First-principles data

| Crystal | Symmetry | Theory | Volume [A^3/atom] | experimental value |
|---|---|---|---|---|
| zinc selenide (ZnSe) | P6₃mc | r2SCAN meta-GGA | 23 | ZnSe (F-43m): volume 22.55 Å³/atom (diffraction) |